When Pt2Au (Fd-3m) is calculated with EAM (force field), the V/N is 16.4 Å^3/atom. When orthorhombic Ba2Al3NiGe4 (C222, orthorhombic) is calculated with PET-OMat-S (machine-learned potential), the heat of formation is -0.40 eV/atom. We ran r2SCAN on tetragonal Li5Pt (P4/mmm, tetragonal) and found that its D_calc is 3.790 g/cc, its mean nearest-neighbour (NN) spacing is 2.708 Å, its unit-cell edge length a is 3.122 Å, its c lattice constant is 10.33 Å and its ⟨d⟩ from the Li site to its 12 NNs is 2.929 Å. We ran PET-MAD-S 1.6 (machine-learned potential) on rhombohedral La2PtAl3 (R-3m, rhombohedral) (at 0.5 GPa) and found that its wavenumber of the lowest-lying optical phonon at the Brillouin zone centre (negative if imaginary) is 75.14 cm⁻¹. We ran LDA on tetragonal NbRuMo2 (P4/mmm, tetragonal) and found that its V/N is 15.0 Å^3/atom. When InB3N4 (P-43m) is calculated with SevenNet-0 (machine-learned potential), the wavenumber of the lowest-lying optical phonon at the Brillouin zone centre (negative if imaginary) is 125.9 cm⁻¹. When hexagonal YWB4 (P6/mmm, hexagonal) is calculated with HSE06, the density of states within about 0.2 eV of the Fermi energy is 0.210 states/eV per atom. When L10 AuCu (+1% uniaxial strain along [100]) is calculated with r2SCAN, the c lattice constant is 3.667 Å, the D_calc is 14.87 g/cc, the mean nearest-neighbour (NN) spacing is 2.707 Å, the shortest Au–X distance (X in the first shell) is 2.707 Å, the largest Au–ligand distance in the first coordination shell is 2.836 Å and the mean lateral strain ε_lat is -0.436 %. Experimentally, unstrained AuCu (tetra-auricupride, P4/mmm) has a density of 15.03 g/cm³. Experimentally, unstrained AuCu (P4/mmm) has a = 2.8, c = 3.67 Å (X-ray diffraction). When InBiO4 (Cmmm) (+1.5% biaxial strain in the (001) plane) is calculated with SevenNet-l3i5 (machine-learned potential) (remark: without LO-TO splitting), the highest-frequency Γ mode without LO–TO splitting is 583 cm⁻¹. We ran RPA@r²SCAN on tetragonal AsOBr (P4/nmm, tetragonal) and found that its heat of formation is -0.74 eV/atom. When trigonal Co2Sn2Si (P-3m1, trigonal) is calculated with HSE06, the wavenumber of the lowest-lying optical phonon at the Brillouin zone centre (negative if imaginary) is 99.87 cm⁻¹. We ran PBEsol on rhombohedral In3Ga4P6As (R3m, rhombohedral) and found that its electron band mass is 0.07 m_0. When tetragonal Cu2CrS4 (P-42m, tetragonal) is calculated with LDA, the heat of formation is -0.53 eV/atom. When KCuTe (Cmcm) is calculated with LDA, the heat of formation is -0.39 eV/atom. We ran HSE06 on Co2Al2SiGe (Imma) and found that its magnetic moment is 0.21 μB per atom. When tetragonal BaSrCaRuO6 (I-4, tetragonal) is calculated with PBEsol, the density of states within about 0.4 eV of the Fermi energy is 0.399 states/eV per atom, the near-EF spin polarization is 62.59 %, the highest Γ-point phonon frequency of the simulation cell is 741.8 cm⁻¹ and the largest atomic spin magnetic moment is 1.040 Bohr magnetons. When Sc2In2AlN5 (R-3m) is calculated with PET-OMat-S+D3(BJ) (machine-learned potential), the wavenumber of the lowest-lying optical phonon at the Brillouin zone centre (negative if imaginary) is 91.62 cm⁻¹, the directionally averaged lattice thermal conductivity κL at room temperature is 8.496 W/(m K), the κL (⊥ c, 300 K) is 9.091 W/(m K), the lattice thermal conductivity κL along c at room temperature is 7.307 W/(m K) and the mean phonon thermal conductivity κph at room temperature, excluding phonon-isotope scattering is 8.503 W/(m K). We ran HSE06 on cubic Al3InSe4 (Pm-3m, cubic) and found that its density of states within about 0.4 eV of the Fermi energy is 0.346 states/eV per atom, its Hill shear modulus is 28.89 GPa, its E_Hill is 75.11 GPa, its highest Γ-point phonon frequency of the simulation cell is 184.2 cm⁻¹, its energy of mixing ΔE_mix (reference states: InSe and AlSe, both in space group Fm-3m) is 44.00 meV atom⁻¹ and its Poisson's ratio (Voigt–Reuss–Hill average) is 0.300. We ran HSE06+D3(BJ) on ZrPtS4 (Cm) and found that its wavenumber of the lowest-lying optical phonon at the Brillouin zone centre (negative if imaginary) is 74.99 cm⁻¹. When hexagonal CsPbCO3F (P-6m2, hexagonal) is calculated with SevenNet-l3i5 (machine-learned potential), the heat of formation is -1.84 eV/atom. We ran PBEsol on orthorhombic YCu3Si2 (Cmmm, orthorhombic) and found that its V/N is 14.4 Å^3/atom. When HfNb2Si2C5 (R3m) is calculated with r2SCAN, the wavenumber of the lowest-lying optical phonon at the Brillouin zone centre (negative if imaginary) is 42.70 cm⁻¹. We ran PBEsol on rhombohedral Sn3GeSi6 (R3m, rhombohedral) and found that its V/N is 24.3 Å^3/atom. We ran PBEsol on orthorhombic BaSrCa2Ge2 (Pmn21, orthorhombic) and found that its Hill shear modulus is 21.12 GPa, its E_Hill is 52.48 GPa, its Poisson's ratio (Voigt–Reuss–Hill average) is 0.243, its longitudinal wave speed cL in a polycrystal is 3.926 km/s and its transverse elastic wave velocity in the polycrystal is 2.288 km/s.